We ran PBE on a 2D sheet of rhombohedral Bi2Se3 in R-3m (2-layer stack) and found that its VBM depth below vacuum is 5.6 eV. When the Ag_Li defect (site 1 of 2) in Li6CuAl in P-6m2 (with 16.7% silver) is calculated with AM05, the electronic DOS in a window of about ±0.4 eV centered on the Fermi energy is 0.344 states/eV per atom. When SiGe in P63mc is calculated with HSEsol, the calculated largest eigenvalue gap in the neighborhood of the Fermi level is 0.925 eV and the calculated HOMO-LUMO gap is 0.925 eV. In experiments on Si0.5Ge0.5 (alloy, amorphous), the optical gap is 1.43 eV (film, hydrogenated a-Si,Ge:H, about 50 at.% Ge, magnetron sputtered, Tauc plot). We ran PBEsol on the S_Se defect (site 2 of 3) in Cd4Se3Te in Cm (1 of 12 replaced) and found that its a-axis length is 16.14 Å, its b is 4.371 Å, its unit-cell edge length c is 7.556 Å, its mean distance between the dopant and its 4 nearest neighbours is 2.566 Å and its relative change in mean atomic volume is -0.769 %. When Hg2Cd2Se2TeS in Cmm2 is calculated with HSE06 (remark: doubtful: it includes the strain energy of another functional's geometry), the energy of mixing ΔE_mix (reference states: HgCdSeTe and HgCdSeS, both in space group Pmm2) is 8.674 meV atom⁻¹. We ran PBEsol on Ru3IrO8 in P2/m and found that its E_form is -1.1 eV per atom. We ran RPBE on BaSrZr2O6 in Fm-3m and found that its volume per atom is 15 A^3/atom. When a 2D sheet of GeS2 in P4_2/nmc (4-layer stack) is calculated with HSE06@PBE, the electron affinity is 4.1 eV. We ran PBEsol on TiSi2 in P2_1/m and found that its volume per atom is 14 A^3/atom. As measured, TiSi2 (Fddd) has a volume of 14.14 Å³/atom (diffraction). When ScAl2InN4 in Pmmm is calculated with LDA (remark: doubtful), the hole eff. mass (directional harmonic avg.) is 0.507 m₀. We ran PBE on the Cu_Pt defect in PtAl2 in I4/mmm ((001)-oriented, in-plane biaxial strain of +1%, 1 of 8 sites doped) (remark: doubtful: it includes the strain energy of another functional's geometry) and found that its substitution energy E_sub is 2.1 eV. When the (100) surface of Ti2Mo2CN in I-4m2 (8.4 Å film) is calculated with PBEsol, the avg. NN distance rNN is 2.010 Å, the separation of the film's two opposite outermost atomic planes is 6.715 Å and the minimum interatomic distance is 1.966 Å. We ran PBE+D3(BJ) on a 2D sheet of ZnTiO2Cl2 in Pmm2 (layer count 1) and found that its E_form is -2.0 eV per atom. We ran PBEsol on the V_S^0 defect in CdZnSSe in R3m (28-atom supercell, elemental reference states) and found that its defect formation enthalpy ΔHf is 2.4 eV. We ran optB88-vdW on a (10-10)-oriented HfZr2N3 surface in P-3m1 (11.1 Å thick layer) and found that its E_vac − EF is 4.0 eV. We ran PBE+D3(BJ) on a 2D sheet of 3R-ZrCl2 in R3m (layer count 1) and found that its avg. NN distance rNN is 2.594 Å, its separation of the outermost nuclei along the surface normal is 3.436 Å and its a-axis length is 3.368 Å. We ran PBE on TaMo in Cmmm and found that its volume per atom is 17 A^3/atom. We ran r2SCAN on Hf2ZrSnO8 in I-42m and found that its hole eff. mass (directional harmonic avg.) is 1.609 m₀. We ran PBEsol on a neutral Cd vacancy in CdZn2O3 in P63mc (36-atom cell, from the pure elements) and found that its defect formation enthalpy ΔHf is 4.5 eV. We ran PBEsol on C54 TiGe2 in Fddd and found that its volume per atom is 16 A^3/atom. Experiment gives TiGe2 (Fddd) a volume of 15.97 Å³/atom (diffraction). We ran vdW-DF-cx on a (010)-oriented Cd5S3Se2 surface in Cm (4.3 Å thick layer) and found that its calculated smallest direct gap is 2.244 eV. When a (010)-oriented Zn2SiO4 surface in Pbam (14.0 Å thick layer) is calculated with PBEsol, the VBM depth below vacuum is 5.7 eV. We ran PBEsol on the (001) face of altaite (PbTe) (12.9 Å thick layer) and found that its electron affinity is 3.6 eV. In experiments on PbTe (cubic, Fm-3m), the electron affinity is 4.6 eV (298 K). When the Nb_Y^0 defect (site 2 of 2) in Y2TaNbO8 in C2 (24 atoms per supercell) is calculated with LDA, the calculated largest eigenvalue gap in the neighborhood of the Fermi level is 2.889 eV and the calculated HOMO-LUMO gap is 0.000 eV. We ran r2SCAN+D3(BJ) on Mo3VS8 in Pmm2 and found that its E_form is -1.1 eV per atom. We ran r2SCAN on RuIr in R-3m and found that its electronic DOS in a window of about ±0.4 eV centered on the Fermi energy is 0.889 states/eV per atom. We ran LDA on a (010)-oriented Pt2GeSi surface in Pmc2_1 (18.3 Å thick layer) (remark: doubtful: it includes the strain energy of another functional's geometry) and found that its surface energy per unit area is 2.2 J/m2. We ran r2SCAN on Co3NiSi4 in R3 and found that its electronic DOS in a window of about ±0.4 eV centered on the Fermi energy is 0.327 states/eV per atom. When a (11-20)-oriented Sn5C4Ge surface in R3m (7.5 Å thick layer) is calculated with BLYP (remark: doubtful: it includes the strain energy of another functional's geometry), the surface energy per unit area is 0.8 J/m2. We ran LDA on Na2ZnHgH6 in Fm-3m (remark: doubtful: it includes the strain energy of another functional's geometry) and found that its energy of mixing ΔE_mix (reference states: NaZnH3 and NaHgH3, both in space group Pm-3m) is 16.73 meV atom⁻¹. We ran LDA on rock-salt ScN (remark: doubtful: it includes the strain energy of another functional's geometry) and found that its E_form is -2.4 eV per atom. Measurements on it find a formation enthalpy of -75 kcal/mol (298 K). We ran PBEsol on a (0001)-oriented α-Ti2O3 surface (9.3 Å thick layer) and found that its E_vac − EF is 3.2 eV. As measured, Ti2O3 (R-3c) has a work function of 3.9 eV (single crystal, (10-12) face, UHV cleaved).